DFT results

r2SCAN meta-GGA predicts that Ti$_{2}$TaAl$_{3}$ (Cmmm) has an average volume per atom of 16 Å3/atom.
In experiments on unstrained Mo (Im-3m), the volume is 15.57 Å³/atom (diffraction). EAM (force field) predicts that body-centered cubic molybdenum (-3% uniaxial strain along [001]) has an average volume per atom of 15 Å3/atom.
HSE06 hybrid DFT gives Ba$_{2}$SrMn$_{2}$O$_{8}$ (R$\bar{3}$m) an average volume per atom of 15 Å3/atom.
r²SCAN+rVV10 predicts that CaSnBr4 (C2/m) has an average volume per atom of 33 Å3/atom.
r2SCAN meta-GGA predicts that Ti4Mo3Ir (Pmmm) has an average volume per atom of 15 Å3/atom.
DFT (PBEsol) gives AlVO4 (P2/c) an average volume per atom of 9 Å3/atom.
When SrF2 (Fm-3m) is measured, the volume is 16.26 Å³/atom (diffraction). PET-OMat-S (machine-learned potential) predicts that strontium fluoride (P4$_{2}$/mnm) has an average volume per atom of 20 Å3/atom.
DFT (PBEsol) gives La$_{2}$GaZn$_{2}$Ge (P$\bar{6}$m2) an average volume per atom of 23 Å3/atom.
rVV10 predicts that PtCd$_{5}$ (P$\bar{6}$m2) has an average volume per atom of 21 Å3/atom.
PBEsol+D3(BJ) predicts that CdSnZn2Te4 (I-4) (+0.75% uniaxial strain along [001]) has an average volume per atom of 33 Å3/atom.
MACE-MPA-0 (machine-learned potential) gives calcium magnesium oxide (P4/nmm) an average volume per atom of 13 Å3/atom.
As measured, CuInSe2 (I-42d) has a volume of 24.24 Å³/atom (diffraction). DFT-LDA predicts that copper indium diselenide (P3m1) has an average volume per atom of 24 Å3/atom.
SG4 gives NaGaSe2S (Cm) an average volume per atom of 23 Å3/atom.
SG4 gives Nb$_{2}$TaVC$_{4}$ (R$\bar{3}$m) an average volume per atom of 10 Å3/atom.
PET-OMat-S (machine-learned potential) predicts that Hf$_{3}$TaNb$_{2}$Au$_{2}$ (I4mm) has an average volume per atom of 19 Å3/atom.
Measurements on BeCl2 (Ibam) find a volume of 22.58 Å³/atom (diffraction). r²SCAN+D3(BJ) predicts that α-beryllium chloride has an average volume per atom of 22 Å3/atom.
DFT (PBEsol) predicts that ordered Cd$_{0.5}$Zn$_{0.5}$Te (R3m) has an average volume per atom of 31 Å3/atom.
DFT-LDA predicts that ordered InAs$_{0.8}$Sb$_{0.2}$ (R3m) has an average volume per atom of 29 Å3/atom.
As measured, GeTe (Fm-3m) has a volume of 26.81 Å³/atom (diffraction). DFT (PBEsol) gives β-germanium telluride an average volume per atom of 26 Å3/atom.
optB86b-vdW gives TiIn3 (I4/mmm) an average volume per atom of 21 Å3/atom.
MACE-MPA-0 (machine-learned potential) gives nickel digermanide (Fm$\bar{3}$m) an average volume per atom of 16 Å3/atom.
PET-MAD-S 1.6 (machine-learned potential) predicts that Nb$_{6}$AlSn (Pm$\bar{3}$) has an average volume per atom of 18 Å3/atom.
r²SCAN+rVV10 predicts that Sn2Ge2Se3Te (Pm) (+1.5% uniaxial strain along [010]) has an average volume per atom of 27 Å3/atom.
PET-OMAD-S+D3(BJ) (machine-learned potential) gives Ag$_{3}$VTe$_{4}$ (P$\bar{4}$3m) an average volume per atom of 29 Å3/atom.
r²SCAN+rVV10 gives Ta2NiAl3 (P63/mmc) an average volume per atom of 14 Å3/atom.
r2SCAN meta-GGA gives SrAsH (P2$_{1}$/m) an average volume per atom of 22 Å3/atom.
Experiment gives unstrained Y2O3 (Ia-3) a volume of 14.87 Å³/atom (diffraction). r2SCAN meta-GGA gives monoclinic Y2O3 (C2/m) (+1.5% uniaxial strain along [100]) an average volume per atom of 14 Å3/atom.
DFT (PBEsol) predicts that Pd2AgGa2 (P-3m1) has an average volume per atom of 17 Å3/atom.
r2SCAN meta-GGA predicts that Ca6SeS5 (C2/m) has an average volume per atom of 24 Å3/atom.
In experiments on unstrained CaAg2 (Imma), the volume is 23.05 Å³/atom (diffraction). optB86b-vdW predicts that CaAg2 (Imma) (+3% biaxial strain in the (010) plane) has an average volume per atom of 23 Å3/atom.
r²SCAN+rVV10+SOC gives Pb$_{3}$CGe$_{2}$ (I$\bar{4}$m2) an average volume per atom of 27 Å3/atom.
HSE06 hybrid DFT gives MgHfAg2 (Fm-3m) an average volume per atom of 19 Å3/atom.